Computed values

hybrid DFT (HSE06) run on HgSb2(110) surface (I41/amd), 4.1 Å thick film (remark: doubtful: it includes the strain energy of another functional's geometry) finished: surface energy σ = 0.01 J/m2
DFT (LDA) run on H2MgHgO2F2 (Pm) finished: K_0 = 100 GPa
vdW-DF2 run on Hf2Si(10-10) surface (P-62m), 6.3 Å thick film (remark: doubtful: it includes the strain energy of another functional's geometry) finished: surface energy σ = 1.96 J/m2
SevenNet-l3i5 (machine-learned potential) run on Co2Cu2Al (I4/mmm) (remark: doubtful: it relaxed to a cell whose proportions differ from the given one's by over 8%) finished: volume = 11.6 A^3/atom
DFT (r2SCAN) run on Nb6WMo5(001) surface (Immm), 20.3 Å thick film finished: mean nearest-neighbor separation = 2.760 Å, film thickness (nucleus to nucleus) = 18.12 Å, separation of the closest pair of atoms = 2.727 Å
MACE-MPA-0+D3(BJ) (machine-learned potential) run on SrOs2O6 (P-31m) finished: volume = 14.3 A^3/atom
SCAN+rVV10 run on AgZnPO4(100) surface (I-4), 7.7 Å thick film finished: electron affinity χ = 4.68 eV
PET-OMat-S+D3(BJ) (machine-learned potential) run on MgAgInSe3(010) surface (Cm), 8.5 Å thick film finished: surface energy σ = 0.48 J/m2
PET-OMAD-S (machine-learned potential) run on Ru2Rh3Pt2 (C2/m) finished: K_0 = 298 GPa
LDA (VWN) run on V3S4 (C2/m) finished: net spin moment = 0.26 μB/atom
DFT (r2SCAN) run on Zr2RuPd (P4/mmm), (110) surface, 4.6 Å film finished: work function = 3.73 eV
DFT (LDA) run on TiIrAu, (100) thin film, ~13 Å thick, indexed on the ordered crystal's axes, outermost Au replaced by Ag finished: density of states within about 0.2 eV of the Fermi energy = 0.675 states/eV per atom
hybrid DFT (HSE06) run on Sr2AlNbO6 (Fm-3m), Cd substituting for Nb, 1 in 4 (remark: doubtful: it includes the strain energy of another functional's geometry) finished: substitution energy = 14.32 eV
hybrid DFT (HSE06) run on CaMnOS(100) surface (Cmc21), 7.5 Å thick film (remark: not the ground state) finished: net spin moment = 1.25 μB/atom
DFT (PBEsol) run on Cd4HgS4Se (P1), Sb atom occupying a S lattice site (Sb_S) (site 4 of 4), 1 in every 16 substituted (remark: doubtful: the moment doesn't fit the electron count, so bands are partly filled on this k-mesh) finished: total spin magnetic moment of the cell = 0.615 μ_B, highest spin magnetic moment among all atomic sites = 0.114 μ_B
hybrid DFT (HSE06) run on Sc2Zr2Se5S (Pm) finished: calculated band gap = 0.00 eV
DFT (PBEsol) run on Zr4TaC4(100) surface (I4/m), 14.5 Å thick film finished: surface energy σ = 2.50 J/m2
DFT (r2SCAN) run on La2Ag2O5(100) surface (C2/m), 18.4 Å thick film finished: density of states within about 0.2 eV of the Fermi energy = 0.270 states/eV per atom
hybrid DFT (HSE06) run on MgIn2As2 (P63/mmc), (0001) surface, 8.6 Å film finished: density of states within about 0.2 eV of the Fermi energy = 0.637 states/eV per atom
BEEF-vdW run on In2S2Se, sheet finished: electron affinity χ = 6.06 eV
DFT (LDA) run on ordered Sn0.5Ge0.4375Si0.0625 (P3m1) (remark: doubtful) finished: density of states within about 0.4 eV of the Fermi energy = 0.145 states/eV per atom
HSEsol run on MgZn2SSe2(11-20) surface (P3m1), 8.0 Å thick film finished: calculated band gap = 3.22 eV
DFT (PBEsol) run on Ru5Rh (C2/m) finished: density of states within about 0.4 eV of the Fermi energy = 0.869 states/eV per atom
hybrid DFT (HSE06) run on LiAg3Ru2O6 (C2/m) (remark: doubtful) finished: calculated band gap = 1.16 eV [measured: band gap = 0.1 eV (powder, optical conductivity)]
r²SCAN+SOC run on BaIr8P4 (P-1), Te atom occupying a P lattice site (Te_P), 1 in every 8 substituted (remark: doubtful: it includes the strain energy of another functional's geometry) finished: substitution energy = 2.62 eV
DFT (PBEsol) run on IrCo5Ni (Cm) finished: volume = 11.2 A^3/atom
HSE06+D3 run on Ag2SeS3Ta2O14 (Pm) finished: calculated band gap = 3.76 eV
MACE-MPA-0 (machine-learned potential) run on Ba2Sr6Ca(100) surface (C2/m), 18.7 Å thick film finished: surface energy σ = 0.33 J/m2
hybrid DFT (HSE06) run on Ba3ZrFe2O9 (P-3m1), Ca substituting for Ba (site 2 of 2), 1 in 9 (remark: doubtful: the cells may differ in a second way, such as a distortion that only some of them made, so their differences needn't come from the stated change) finished: substitution energy = -0.15 eV
PBE0 run on monoclinic Gd2O3 (C2/m), Ba atom occupying a Gd lattice site (Ba_Gd) (site 2 of 3), 1 in every 12 substituted finished: calculated largest eigenvalue gap in the neighborhood of the Fermi level = 4.608 eV, calculated E_LUMO − E_HOMO = 0.976 eV, total spin magnetic moment of the cell = 76 μ_B, highest spin magnetic moment among all atomic sites = 6.926 μ_B [measured: Gd2O3 (C2/m): optical gap = 5.1 eV (roughly, at an unstated temperature, by electron energy-loss spectroscopy, on a thinned polycrystal)]
rVV10 run on Au2BrI (P42cm), sheet, 1 layer finished: enthalpy of formation = -0.18 eV atom⁻¹
r²SCAN+rVV10 run on mcbirneyite (Cu3V2O8), W atom occupying a vanadium lattice site (W_V), 1 in every 4 substituted finished: total spin magnetic moment of the cell = 5 μ_B, highest spin magnetic moment among all atomic sites = 0.629 μ_B